{"compound": "CuGaGeS4", "space_group": "I-4", "method": "r2SCAN", "r2SCAN electronic dielectric constant": 6.63}
{"compound": "Cs2MgAs2", "space_group": "Cmcm", "method": "HSEsol", "atomic volume [Å^3/atom]": 35.7}
{"compound": "Bi2SnS5", "space_group": "Pbam", "method": "HSE06", "calculated bandgap energy [eV]": 0.72}
{"compound": "NiPd2O3", "space_group": "P4/mmm", "method": "r2SCAN+U", "atomic volume [Å^3/atom]": 12.2}
{"compound": "LiGaO2", "space_group": "P3_121", "method": "r2SCAN", "ρ_calc [g/cm3]": 4.34, "signed distance to the hull of all other phases (positive above) [meV/atom]": 104, "atomization energy per atom [eV/atom]": 4.64, "measured": "LiGaO2 (orthorhombic, Pna21): density = 4.175 g/cm³"}
{"compound": "Bi2VO5", "space_group": "Cmc2_1", "method": "r2SCAN+U+rVV10", "remark": "the magnetic order is undecided", "net magnetic moment μ [μ_B/atom]": 0.12}
{"compound": "ZnMnNCl", "space_group": "P3m1", "method": "r2SCAN+rVV10", "atomic volume [Å^3/atom]": 16.2}
{"compound": "KMgSb", "space_group": "P4/nmm", "method": "r2SCAN", "ρ_calc [g/cm3]": 3.21, "atomization energy per atom [eV/atom]": 2.45}
{"compound": "RbCrBr3", "space_group": "P21/c", "method": "r2SCAN+rVV10", "atomic volume [Å^3/atom]": 29.7}
{"compound": "CsKMnGa4O9", "space_group": "Cm", "method": "r2SCAN+U", "largest atom-resolved magnetic moment [Bohr magnetons]": 2.65, "μ_0M [T]": 0.00, "min(E_non-FM) − E_FM [meV per magnetic atom]": -2.3}
{"compound": "SrNb2O6", "space_group": "Pmm2", "method": "r2SCAN", "atomic volume [Å^3/atom]": 13.8, "measured": "SrNb2O6 (P21/c): volume = 13.18 Å³/atom (diffraction)"}
{"compound": "LiBe2AlO4", "space_group": "I-4", "method": "HSE06", "calculated bandgap energy [eV]": 7.77}
{"compound": "Cs2NaAgCl6", "space_group": "I4/mmm", "method": "r2SCAN+rVV10", "calculated bandgap energy [eV]": 0.30}
{"compound": "CsCu3S2", "space_group": "P-3m1", "method": "r2SCAN", "ρ_calc [g/cm3]": 3.93, "signed distance to the hull of all other phases (positive above) [meV/atom]": -36, "atomization energy per atom [eV/atom]": 3.67}
{"compound": "Li4FeO5", "space_group": "I4/m", "method": "r2SCAN+U", "net magnetic moment μ [μ_B/atom]": 0.45}
{"compound": "Mg12Ni2Cd3", "space_group": "I4/mmm", "method": "r2SCAN", "atomic volume [Å^3/atom]": 20.2}